{"formula": "Ti2SnMoS8", "sg": "C2/m", "xc": "LAK", "density of states within about 0.4 eV of the Fermi level [states/eV per atom]": 0.377}
{"formula": "ordered ZnSe0.5Te0.5", "sg": "R3m", "case": "+1% uniaxial strain along [0001]", "xc": "RPBE", "energy relative to the unstrained cell [meV/atom]": 0.665, "uniaxial stress, positive in tension [GPa]": 0.709}
{"formula": "La2YLuO6", "sg": "P21/c", "case": "+3% biaxial strain in the (001) plane", "xc": "MACE-MPA-0 (machine-learned potential)", "energy relative to the unstrained cell [meV/atom]": 18.75, "mean in-plane stress, positive in tension [GPa]": 6.345}
{"formula": "TaCrMoC3", "sg": "P3m1", "case": "+1% biaxial strain in the (0001) plane", "xc": "PBE", "volume [Å³ per atom]": 10.3}
{"formula": "HfGeSi4N8", "sg": "I-4", "case": "-4.5% biaxial strain in the (001) plane", "xc": "PBE", "lattice constant a [Å]": 6.463, "lattice constant c [Å]": 7.124, "density [g/cm³]": 5.307, "mean distance to the nearest neighbour [Å]": 1.765, "shortest distance from Hf to its first shell of neighbours [Å]": 1.992, "longest distance from Hf to its first shell of neighbours [Å]": 1.992}
{"formula": "ordered InGa0.5Al0.5O3", "sg": "R3", "case": "+2.4% biaxial strain in the (0001) plane", "xc": "SevenNet-0 (machine-learned potential)", "energy relative to the unstrained cell [meV/atom]": 14.19, "mean in-plane stress, positive in tension [GPa]": 8.280}
{"formula": "naquite (FeSi)", "case": "+1.6% uniaxial strain along [111], other dimensions held", "xc": "HSE03", "remark": "doubtful: the step to a band edge, which was taken from another method's bands, may not hold here", "calculated band gap [eV]": 1.12, "expt.": "unstrained FeSi (cubic, P213): band gap = 0.06 eV (single crystal, electrical resistivity)"}
{"formula": "NiSi", "sg": "P63/mmc", "xc": "RPBE", "remark": "doubtful: it includes the strain energy of another functional's geometry", "energy relative to the Pnma structure [meV/atom]": 112.5}